DFT results

We ran r²SCAN+rVV10 on the (11-20) surface of rhombohedral PbSnSSe [R3m, No. 160] (d_slab = 8.5 Å) and found that its electron affinity χ is 3.49 eV.
When the (001) surface of TiO2-II [Pbcn, No. 60] (d_slab = 4.9 Å) is calculated with PBE+U, the electron affinity χ is 4.16 eV. As measured, TiO2 (phase not stated) has an electron affinity of 4.2 eV (approximate, solar cell photoanode).
When the (010) surface of orthorhombic BaAg2SnSe4 [I222, No. 23] (d_slab = 3.9 Å) is calculated with HSE06@PBE, the calculated bandgap energy is 2.67 eV. Measurements on bulk BaAg2SnSe4 (orthorhombic, I222) find a band gap of 1.42 eV.
We ran PBEsol on wurtzite GaAs [P6_3mc, No. 186] and found that its cell volume per atom is 23.0 Å3/atom. When GaAs (F-43m) is measured, the volume is 22.59 Å³/atom (diffraction).
When rhombohedral Mo2CrN3 [R32, No. 155] is calculated with PBEsol, the lattice parameter a is 4.829 Å, the unit-cell edge length c is 16.42 Å, the mass density is 8.587 g/cm^3, the average nearest-neighbor distance is 2.069 Å and the Cr–neighbour distance averaged over the 6 closest atoms is 2.078 Å.
When a 2D sheet of orthorhombic Sb2S3 [Pnma, No. 62] (1 layer thick) is calculated with PBE+D3(BJ), the valence band maximum below the vacuum level is 5.39 eV.
We ran PBE on the (100) surface of monoclinic NaAg4Br5 [C2/m, No. 12] (d_slab = 17.9 Å) and found that its electron affinity χ is 5.31 eV.
We ran PBEsol on orthorhombic ordered Ta0.5Nb0.5As0.5P0.5 [Imm2, No. 44] and found that its formation energy from the elements is -0.87 eV atom⁻¹.
When O substituting for F in fluorite EuF2 (1 out of 16) is calculated with PBEsol, the substitution energy is -0.34 eV.
When the (11-20) surface of rhombohedral Al2O3 [R3m, No. 160] (d_slab = 7.6 Å) is calculated with LDA (remark: doubtful: it includes the strain energy of another functional's geometry), the γ_surf is 2.20 J/m². Experimentally, Al2O3 (phase not stated) has a mean surface energy of 0.905 J/m² (face).
We ran r²SCAN on a neutral Bi-on-Si antisite defect in cubic Ca6BiSiN2 [Fm-3m, No. 225] (40-site supercell) and found that its density of states N(E) averaged over approximately EF ± 0.4 eV is 0.379 states/eV per atom.
When the (010) surface of monoclinic Ga2Al2N3As [Cm, No. 8] (d_slab = 8.4 Å) is calculated with PBE, the valence band maximum below the vacuum level is 4.86 eV.
When the (10-10) surface of CoSe [P63/mmc] (6.2 Å film) is calculated with PBEsol, the workfunction is 5.00 eV.
We ran PBEsol+D3(BJ) on a film, in (110) orientation, of InSb (thickness ≈ 9 Å) and found that its valence band maximum below the vacuum level is 4.55 eV.
We ran PET-MAD-S 1.6 (machine-learned potential) on the (11-20) surface of trigonal Ta6C2N [P312, No. 149] (d_slab = 5.4 Å) and found that its γ_surf is 3.66 J/m².
When Cd substituting for Li (4-fold site) in LiH2N [C2] (1 in 8) is calculated with LDA (remark: doubtful: it includes the strain energy of another functional's geometry), the substitution energy is 3.46 eV.
We ran PET-OMAD-S (machine-learned potential) on the (001) surface of rock-salt InN (d_slab = 9.3 Å) and found that its γ_surf is 0.84 J/m².
When Zn substituting for Al (site 1 of 3) in monoclinic ordered Ga0.4Al0.6P [Cm, No. 8] (Zn doping level: 11.1%) is calculated with r²SCAN (remark: doubtful: the k-mesh, or the interpolation on it, may be too coarse), the lattice parameter a is 12.81 Å, the cell parameter along the b axis is 3.854 Å and the unit-cell edge length c is 9.449 Å.
When the (100) surface of Al3P2As [I-4m2] (3.9 Å film) is calculated with PBEsol, the electron affinity χ is 3.80 eV.
When the (010) surface of NaLaGa8 [C2/m] (8.9 Å film) is calculated with PBE, the density of states N(E) averaged over approximately EF ± 0.2 eV is 0.393 states/eV per atom.
When hexagonal AlGa2B3N3As3 [P-62m, No. 189] is calculated with PBE+D3(BJ), the harmonic mean of the directional hole effective masses is 0.190 m_0, the polycrystalline shear modulus in the Voigt-Reuss-Hill approximation is 43.62 GPa, the VRH Young's modulus is 110.0 GPa, the highest zone-center phonon frequency of the computed cell is 924.9 cm-1 and the Poisson's ratio νH in the Hill approximation is 0.261.
We ran r²SCAN+SOC on the (001) surface of tetragonal HfTa2C3 [I4/mmm, No. 139] (d_slab = 20.2 Å) and found that its calculated bandgap energy is 0.00 eV.
When a neutral Ge-site vacancy (site 4 of 4) in monoclinic ordered Sn0.2Ge0.8Se0.2Te0.8 [Cm, No. 8] (30-site supercell) is calculated with r²SCAN+rVV10, the average nearest-neighbor outward relaxation at the defect site is 0.051 Å and the maximum host-atom displacement is 0.185 Å.
When a neutral Nb-on-vanadium antisite defect in trigonal Nb2VTiN4 [P-3m1, No. 164] (32-atom supercell, referenced to the pure elements) is calculated with PBE (remark: doubtful: it includes the strain energy of another functional's geometry), the E_f is 0.35 eV.
When Hg2AsI [R3m] is calculated with AM05 (remark: doubtful: it includes the strain energy of another functional's geometry), the formation energy from the elements is -0.10 eV atom⁻¹.
We ran r²SCAN on C substituting for N (site 4 of 4) in In2GaAlN4 [Pm] (1 in 16) and found that its net magnetic moment of the simulation cell (spin only) is 0.926 Bohr magnetons and its largest single-site spin moment (m_max) is 0.277 Bohr magnetons.
When the (11-20) surface of CoFe [R-3m] (5.1 Å film) is calculated with PBE, the magnetic moment is 2.25 μB per atom.
We ran PBE on the (100) surface of monoclinic GaPb2Sn2 [P2/c, No. 13] (d_slab = 12.2 Å) and found that its workfunction is 3.74 eV.
We ran PET-OMAD-S (machine-learned potential) on K2AgAs [Cmcm] and found that its cell volume per atom is 28.9 Å3/atom. Experiment gives K2AgAs (C2221) a volume of 29.86 Å³/atom (diffraction).
When orthorhombic ordered NiGe0.5Si0.5 [Pmc2_1, No. 26] is calculated with PBE, the formation energy from the elements is -0.39 eV atom⁻¹.
When a 2D sheet of orthorhombic ordered GeS0.5Se0.5 [Pmc2_1, No. 26] (1 layer thick) is calculated with HSE06@PBE, the calculated bandgap energy is 1.72 eV. When bulk GeS0.5Se0.5 (alloy, Pnma) is measured, the band gap is 1.38 eV (polarised absorption and photoreflectance).
We ran PBEsol on monoclinic Ga5AlP6 [Cm, No. 8] and found that its cell volume per atom is 20.2 Å3/atom.